DFT results

formula, space group, system, expt., functional, remark, result
Ti3InS6, P-3m1, "Cl substituting for S (site 1 of 3), 1 in 24", -, rVV10, -, mean density of states in a window of roughly ±0.4 eV centred on EF 0.493 states/eV per atom
InSb-IV, "Cmcm, orthorhombic", "hafnium-for-indium substitution (Hf_{In}) (site 1 of 2), substitution level 1/12", -, HSE12, -, mean density of states in a window of roughly ±0.4 eV centred on EF 0.286 states/eV per atom
BaGe₂, "Cmmm, orthorhombic", -, -, DFT-LDA, -, mean density of states in a window of roughly ±0.4 eV centred on EF 0.496 states/eV per atom
Zr₄CO, "Pnc2, orthorhombic", -, -, HSE06 hybrid DFT, -, mean density of states in a window of roughly ±0.4 eV centred on EF 0.521 states/eV per atom
Nb10Si7, P-31m, "neutral Si vacancy (6-fold site), 34-atom cell", -, HSE06 hybrid DFT, "doubtful: the average over energy may be far from the value at the Fermi level itself, and can even change the other way", mean density of states in a window of roughly ±0.4 eV centred on EF 0.450 states/eV per atom
Sc₉ZrAl₂, "P4/mmm, tetragonal", "neutral aluminum-on-scandium antisite (Al_{Sc}) (site 3 of 4), cell size N_atoms = 24", -, DFT-LDA, -, mean density of states in a window of roughly ±0.4 eV centred on EF 1.298 states/eV per atom
Ca₂Zn₄In₃Ga, "P-4m2, tetragonal", "neutral gallium-on-indium antisite (Ga_{In}) (5-fold site), cell size N_atoms = 30", -, optPBE-vdW, -, mean density of states in a window of roughly ±0.4 eV centred on EF 0.371 states/eV per atom
Fe₄PdNi₇, "P-1, triclinic", -, -, r2SCAN meta-GGA, -, mean density of states in a window of roughly ±0.4 eV centred on EF 0.779 states/eV per atom; spin polarization ratio near the Fermi energy -64.81 %; max. atomic spin moment ms 3.101 μ_B
WSi, P4/nmm, "Ge substituting for Si, 1 in 16", -, vdW-DF-C09, -, mean density of states in a window of roughly ±0.4 eV centred on EF 0.285 states/eV per atom
Y3ZnAl2, P4/mmm, -, -, DFT (PBEsol), -, mean density of states in a window of roughly ±0.4 eV centred on EF 0.590 states/eV per atom
Hf₂NiSi₂, "P4/mbm, tetragonal", "neutral nickel vacancy (V_{Ni}), cell size N_atoms = 30", -, DFT (PBEsol), -, mean density of states in a window of roughly ±0.4 eV centred on EF 0.408 states/eV per atom
ThCr2Si2-type BaRh₂As₂, -, "ruthenium-for-rhodium substitution (Ru_{Rh}), 25% Ru-doped", -, rev-vdW-DF2, -, mean density of states in a window of roughly ±0.4 eV centred on EF 0.575 states/eV per atom
Ru9Zn7Sb8, Fm-3m, "As substituting for Sb (4-fold site), 1 in 8", -, HSE06 hybrid DFT, -, mean density of states in a window of roughly ±0.4 eV centred on EF 0.406 states/eV per atom
Ba5Mg4Au4, P-1, "Pb substituting for Mg, 1 in 8", -, r2SCAN meta-GGA, -, mean density of states in a window of roughly ±0.4 eV centred on EF 0.628 states/eV per atom
MgLa9Sn2, P4/mmm, "neutral La interstitial, 24-atom cell", -, DFT (PBEsol), -, mean density of states in a window of roughly ±0.4 eV centred on EF 1.132 states/eV per atom
SrAl, "Cmcm, orthorhombic", "cadmium-for-aluminum substitution (Cd_{Al}) (4-fold site), substitution level 1/16", -, HSE06 hybrid DFT, -, mean density of states in a window of roughly ±0.4 eV centred on EF 0.580 states/eV per atom
Ta₃Ir₅, "Cmmm, orthorhombic", -, -, SG4, -, mean density of states in a window of roughly ±0.4 eV centred on EF 0.676 states/eV per atom
MnCoGe, P31m, -, "MnCoGe (hexagonal Ni2In-type, P63/mmc): ordered moment 2.4 μB (for Mn, NMR)", vdW-DF2, -, mean density of states in a window of roughly ±0.4 eV centred on EF 0.765 states/eV per atom; spin polarization ratio near the Fermi energy -25.00 %; max. atomic spin moment ms 2.955 μ_B
CuPd₄O₈, "R3m, rhombohedral", -, -, DFT (PBEsol), -, mean density of states in a window of roughly ±0.4 eV centred on EF 0.503 states/eV per atom; spin polarization ratio near the Fermi energy 4.63 %; isotropic shear modulus μ (Hill approximation) 11.00 GPa; Hill-averaged Young's modulus 32.06 GPa; frequency of the highest optical mode at Γ in the computed cell 567.8 cm^-1; max. atomic spin moment ms 0.251 μ_B
UFe₄Al₈, "C2/m, monoclinic", "indium-for-aluminum substitution (In_{Al}) (12-fold site), substitution level 1/16", -, DFT (PBEsol), -, mean density of states in a window of roughly ±0.4 eV centred on EF 0.974 states/eV per atom; spin polarization ratio near the Fermi energy 21.68 %; total spin moment per cell 13.04 μ_B; max. atomic spin moment ms 1.374 μ_B
HfZr₅C₅, "P-1, triclinic", "neutral zirconium vacancy (V_{Zr}) (site 3 of 3), cell size N_atoms = 33", -, r2SCAN meta-GGA, -, mean density of states in a window of roughly ±0.4 eV centred on EF 0.269 states/eV per atom
Mg₂CrFeAl₂O₈, "Imm2, orthorhombic", -, -, optB88-vdW, not the ground state, mean density of states in a window of roughly ±0.4 eV centred on EF 0.356 states/eV per atom; spin polarization ratio near the Fermi energy -5.51 %; max. atomic spin moment ms 3.799 μ_B
PuCo2, Fd-3m, -, -, r2SCAN meta-GGA, -, mean density of states in a window of roughly ±0.4 eV centred on EF 2.144 states/eV per atom; spin polarization ratio near the Fermi energy 35.66 %; max. atomic spin moment ms 4.460 μ_B
Sr₂FeCoN₄, "Cmc2₁, orthorhombic", -, -, optPBE-vdW, -, mean density of states in a window of roughly ±0.4 eV centred on EF 0.631 states/eV per atom; excess enthalpy over a mechanical mixture of Cmce SrFeN₂ and Cmce SrCoN₂ -13.60 meV per atom
Sc3ZnN2, P63/mmc, "Al substituting for Zn, 1 in 8", -, DFT (PBEsol), -, mean density of states in a window of roughly ±0.4 eV centred on EF 0.499 states/eV per atom
ScGe, "Pnma, orthorhombic", "lead-for-germanium substitution (Pb_{Ge}), 12.5% Pb-doped", -, OFR2, -, mean density of states in a window of roughly ±0.4 eV centred on EF 0.508 states/eV per atom
Fe₃Al, "Fm-3m, cubic", "tantalum-for-iron substitution (Ta_{Fe}) (next to 8 Fe), substitution level 1/24", -, r2SCAN meta-GGA, -, mean density of states in a window of roughly ±0.4 eV centred on EF 0.788 states/eV per atom; spin polarization ratio near the Fermi energy -54.12 %; total spin moment per cell 54.1 μ_B; max. atomic spin moment ms 2.710 μ_B
RuB, "Immm, orthorhombic", "iron-for-ruthenium substitution (Fe_{Ru}), 25% Fe-doped", -, r2SCAN+SOC, -, mean density of states in a window of roughly ±0.4 eV centred on EF 0.376 states/eV per atom
Ba₂Ag₄Zn₃Ga, "C222, orthorhombic", "lithium-for-silver substitution (Li_{Ag}) (site 1 of 3), substitution level 1/12", -, DFT (PBEsol), -, mean density of states in a window of roughly ±0.4 eV centred on EF 0.531 states/eV per atom
Mg₂Ag₅Cu, "Pbam, orthorhombic", -, -, DFT (PBEsol), -, mean density of states in a window of roughly ±0.4 eV centred on EF 0.289 states/eV per atom
Ti₃AgCu₄, "Pmm2, orthorhombic", -, -, DFT (PBEsol), -, mean density of states in a window of roughly ±0.4 eV centred on EF 0.806 states/eV per atom
Sc₄P₃Te, "P6₃/mmc, hexagonal", -, -, AM05, -, mean density of states in a window of roughly ±0.4 eV centred on EF 0.268 states/eV per atom